{"compound": "GaAlTeSe2", "space_group": "Cc, #9", "method": "r2SCAN+rVV10", "bulk modulus [GPa]": 37}
{"compound": "NaCdP", "space_group": "P4/nmm, #129", "method": "r2SCAN meta-GGA", "bulk modulus [GPa]": 42}
{"compound": "K2Mg2TeO6", "space_group": "C2/m", "method": "r2SCAN meta-GGA", "bulk modulus [GPa]": 82}
{"compound": "Zr4NbWN6", "space_group": "Pm, #6", "method": "r2SCAN meta-GGA", "bulk modulus [GPa]": 288}
{"compound": "cobalt diselenide (CoSe2)", "space_group": "Pbca, #61", "method": "r2SCAN meta-GGA", "bulk modulus [GPa]": 96}
{"compound": "CaGe2Br6", "space_group": "P-31m, #162", "method": "r2SCAN meta-GGA", "bulk modulus [GPa]": 31}
{"compound": "ZnBeBPN4", "space_group": "I-4, #82", "method": "r2SCAN meta-GGA", "bulk modulus [GPa]": 256}
{"compound": "Co3Ni4", "space_group": "I4/mmm, #139", "method": "r2SCAN meta-GGA", "bulk modulus [GPa]": 224}
{"compound": "Cs2Ba3Bi4", "space_group": "Pnma", "method": "r2SCAN+rVV10", "bulk modulus [GPa]": 23}
{"compound": "LiGa2SbSe2", "space_group": "I-4m2, #119", "method": "r2SCAN+rVV10", "bulk modulus [GPa]": 44}
{"compound": "Co2Ti3N3", "space_group": "I4/mmm", "method": "r2SCAN meta-GGA", "bulk modulus [GPa]": 258}
{"compound": "Mg3IrO6", "space_group": "Ia-3, #206", "method": "r2SCAN meta-GGA", "bulk modulus [GPa]": 149}
{"compound": "ordered Zr0.5Ti0.5MnGe", "space_group": "P-62m, #189", "method": "r2SCAN meta-GGA", "bulk modulus [GPa]": 113}
{"compound": "Ti2Fe4GeSb", "space_group": "P4/mmm, #123", "method": "r2SCAN meta-GGA", "bulk modulus [GPa]": 137}
{"compound": "Tl3MnO6", "space_group": "Ibca, #73", "method": "r2SCAN+U+rVV10", "bulk modulus [GPa]": 139}
{"compound": "AgIn2AsS2", "space_group": "I-4m2, #119", "method": "r2SCAN+rVV10", "bulk modulus [GPa]": 61}
{"compound": "AgInCr4Se8", "space_group": "F-43m, #216", "method": "r2SCAN meta-GGA", "bulk modulus [GPa]": 72}
{"compound": "MoMn2C", "space_group": "C2221, #20", "method": "r2SCAN meta-GGA", "bulk modulus [GPa]": 160}
{"compound": "ordered LiGa0.75Al0.25Ge", "space_group": "P63mc, #186", "method": "r2SCAN meta-GGA", "bulk modulus [GPa]": 61}
{"compound": "MgW2MoN6", "space_group": "P63/mmc, #194", "method": "r2SCAN meta-GGA", "bulk modulus [GPa]": 319}
{"compound": "Ni3Mn2GeO8", "space_group": "R3m", "method": "r2SCAN+U", "bulk modulus [GPa]": 180}
{"compound": "MgSb4Te4", "space_group": "P-3m1", "method": "r2SCAN+rVV10", "bulk modulus [GPa]": 34}
{"compound": "BCN", "space_group": "P2/m, #10", "method": "r2SCAN meta-GGA", "bulk modulus [GPa]": 398}
{"compound": "bismuth(III) sulfide (Bi2S3)", "space_group": "R-3m, #166", "experimental value": "Bi2S3 (Pnma): bulk modulus = 36.6 GPa", "method": "r2SCAN+rVV10", "bulk modulus [GPa]": 35}
{"compound": "MnCo2As", "space_group": "Cmcm, #63", "method": "r2SCAN meta-GGA", "bulk modulus [GPa]": 125}
{"compound": "Ca6BiO8", "space_group": "Fm-3m", "method": "r2SCAN meta-GGA", "bulk modulus [GPa]": 100}
{"compound": "LuIrBe4", "space_group": "F-43m, #216", "method": "r2SCAN meta-GGA", "bulk modulus [GPa]": 157}
{"compound": "PdTe2", "space_group": "Fd-3m", "experimental value": "PdTe2 (trigonal layered CdI2-type, P-3m1): bulk modulus = 62.9 GPa (powder, 300 K, high-pressure XRD)", "method": "r2SCAN meta-GGA", "bulk modulus [GPa]": 26}
{"compound": "Mo2Mn4Zn3Al2B2", "space_group": "Cmmm, #65", "method": "r2SCAN meta-GGA", "bulk modulus [GPa]": 129}
{"compound": "Cr2TiO6", "space_group": "P21, #4", "method": "r2SCAN+U", "bulk modulus [GPa]": 233}
{"compound": "Mn9Fe", "space_group": "P4/mmm, #123", "method": "r2SCAN meta-GGA", "bulk modulus [GPa]": 79}
{"compound": "ZnMoN2", "space_group": "P63mc", "method": "r2SCAN meta-GGA", "bulk modulus [GPa]": 259}